crystal	space group	system	experiment	functional	remark	result
MoWS4	C2/m	+1% biaxial strain in the (100) plane	-	PBE+D3(BJ)	-	hole effective mass mh* harmonically averaged over directions 0.643 m_e; E_strained − E_unstrained 2.905 meV per atom; mean in-plane stress (negative in compression) 2.816 GPa
YBCO (YBa2Cu3O7)	-	+1% uniaxial strain along [100]	unstrained YBa2Cu3O7 (Pmmm): volume = 13.24 Å³/atom (diffraction)	PET-MAD-S 1.6 (machine-learned potential)	-	volume 13.3 A^3/atom
Au3 Cs1 Se2	P-3m1, No. 164	-2.25% biaxial strain parallel to (10-10)	-	GGA-PBEsol	-	E_strained − E_unstrained 1.472 meV per atom; mean in-plane stress (negative in compression) -0.371 GPa
In1 Na1 O1	P-42m, No. 111	-	-	GGA-PBEsol	without LO-TO splitting	top zone-centre optical mode 437 1/cm
F3 O4 P1 Sn3	R3, No. 146	-1% biaxial strain parallel to (0001)	F3 O4 P1 Sn3 (R3): optical gap = 4.31 eV (at room temperature, by diffuse reflectance, on a powder)	HSE06@PBE	-	theoretical Eg 4.84 eV
Co9 S8	Fm-3m, No. 225	(110) in-plane biaxial strain of +1.5%, no out-of-plane cell relaxation	unstrained Co9 S8 (Fm-3m): band gap = 0 eV (metallic, no gap)	LDA	-	theoretical Eg 0.00 eV
N3 Ti2 Zr1	I4/mmm, No. 139	-	-	GGA-PBEsol	-	cell length a 3.078 angstrom; unit cell dimension c 13.00 angstrom; density 6.173 g/cm3; mean nearest-neighbor separation 2.085 angstrom
ordered Ba0.5Sr0.5TiO3	Fm-3m, No. 225	-	-	rigid-ion Morse (force field)	doubtful	total-energy difference E − E(ordered Amm2) 5.663 meV per atom